Simulation summary

With r2SCAN, we obtain for CoIn8 in P-62m a cell parameter a of 7.791 Å, a length of lattice vector c of 4.017 Å, a ρ of 7.688 g/cm³, a mean nearest-neighbour (NN) spacing of 2.804 Å, a shortest In–X distance (X in the first shell) of 2.722 Å and a maximum first-shell bond length around indium of 3.225 Å. With HSE06, we obtain for ZrHfBa2F12 in C222 a cell parameter a of 7.628 Å, a b of 11.37 Å, a length of lattice vector c of 5.537 Å, a ρ of 5.343 g/cm³ and a mean nearest-neighbour (NN) spacing of 2.145 Å. As measured, CrSrF4 (I-4c2) has a density of 4.07 g/cm³ (X-ray density, X-ray diffraction). As measured, CrSrF4 (I4/mcm) has a = 5.673, c = 10.92 Å (diffraction). Calculations on CrSrF4 in I4/mcm (non-spin-polarized) with r2SCAN yield a cell parameter a of 5.650 Å, a length of lattice vector c of 10.87 Å, a ρ of 4.126 g/cm³ and a mean nearest-neighbour (NN) spacing of 2.046 Å. Experimentally, C7H9NO6S (P-1) has a = 5.206, b = 7.577, c = 11.837 Å (single crystal, 293 K, single-crystal X-ray diffraction, on the paper's own axes). With r²SCAN+D3(BJ), we obtain for C7H9NO6S in P-1 (P = 1 GPa) a cell parameter a of 4.977 Å, a b of 7.312 Å, a length of lattice vector c of 11.74 Å, a ρ of 1.840 g/cm³, a mean nearest-neighbour (NN) spacing of 1.161 Å and a shortest S–X distance (X in the first shell) of 1.447 Å. With PBEsol, we obtain for Pd9NiAg2 in P4/mmm (-1% biaxial strain in the (001) plane) a cell parameter a of 3.845 Å, a length of lattice vector c of 11.73 Å, a ρ of 11.80 g/cm³, a mean nearest-neighbour (NN) spacing of 2.693 Å, a shortest Ni–X distance (X in the first shell) of 2.666 Å and a maximum first-shell bond length around nickel of 2.719 Å. With r2SCAN, we obtain for RhPt2AlGa in Cmmm (+1.2% biaxial strain in the (100) plane) a cell parameter a of 2.899 Å, a b of 17.02 Å, a length of lattice vector c of 5.998 Å, a ρ of 13.24 g/cm³, a mean nearest-neighbour (NN) spacing of 2.565 Å and a shortest Al–X distance (X in the first shell) of 2.556 Å. With r2SCAN, we obtain for Sn2Pb5Se2Te5 in R3m a cell parameter a of 4.516 Å, a length of lattice vector c of 77.41 Å, a ρ of 7.541 g/cm³, a mean nearest-neighbour (NN) spacing of 3.159 Å, a shortest Sn–X distance (X in the first shell) of 3.072 Å and a maximum first-shell bond length around tin of 3.193 Å. Calculations on Ta3TeSe5 in Cm with r²SCAN+D3(BJ) yield a cell parameter a of 14.03 Å, a b of 3.491 Å, a length of lattice vector c of 8.962 Å, a ρ of 8.603 g/cm³, a mean nearest-neighbour (NN) spacing of 2.566 Å and an angle β between the conventional lattice vectors a and c of 110.4 deg. With r2SCAN, we obtain for BiInAgCo in Pmn21 a cell parameter a of 3.318 Å, a b of 7.104 Å, a length of lattice vector c of 6.954 Å, a ρ of 9.941 g/cm³, a mean nearest-neighbour (NN) spacing of 2.663 Å and a shortest In–X distance (X in the first shell) of 2.638 Å. With r²SCAN+rVV10, we obtain for C6H18Cr2N12 in R-3 (at 4 GPa) a cell parameter a of 10.62 Å, a length of lattice vector c of 10.12 Å, a ρ of 1.823 g/cm³, a mean nearest-neighbour (NN) spacing of 1.118 Å, a shortest Cr–X distance (X in the first shell) of 2.016 Å and a maximum first-shell bond length around chromium of 2.061 Å. Calculations on Co3Pt5 in Cmmm (spins ferromagnetic) with r2SCAN (remark: doubtful: the run may have ended in a false, metastable or unconverged electronic or spin state) yield a cell parameter a of 7.641 Å and a b of 7.678 Å. Calculations on AlGa7N8 in Cm (P = 4 GPa) with r2SCAN yield a cell parameter a of 21.26 Å, a b of 3.158 Å, a length of lattice vector c of 5.468 Å, a ρ of 5.871 g/cm³, a mean nearest-neighbour (NN) spacing of 1.920 Å and a shortest Al–X distance (X in the first shell) of 1.884 Å. With r2SCAN, we obtain for Cu2ZnGeSTe3 in Cm a cell parameter a of 8.229 Å, a b of 8.304 Å, a length of lattice vector c of 7.085 Å, a ρ of 5.691 g/cm³ and a mean nearest-neighbour (NN) spacing of 2.404 Å. With HSE06, we obtain for Rb2LaReN4 in I-4 a cell parameter a of 6.279 Å, a ρ of 5.248 g/cm³ and a mean nearest-neighbour (NN) spacing of 2.191 Å. With HSE06, we obtain for K2TeAt6 in I4/m a cell parameter a of 8.186 Å, a length of lattice vector c of 12.54 Å, a ρ of 5.795 g/cm³ and a mean nearest-neighbour (NN) spacing of 3.213 Å. With HSE06, we obtain for Ni2AgIO6 in R3 ((0001) in-plane biaxial strain of +2%) (remark: not the ground state) a cell parameter a of 5.366 Å, a length of lattice vector c of 14.31 Å, a ρ of 6.258 g/cm³, a mean nearest-neighbour (NN) spacing of 1.966 Å, a shortest Ni–X distance (X in the first shell) of 2.040 Å and a maximum first-shell bond length around nickel of 2.223 Å.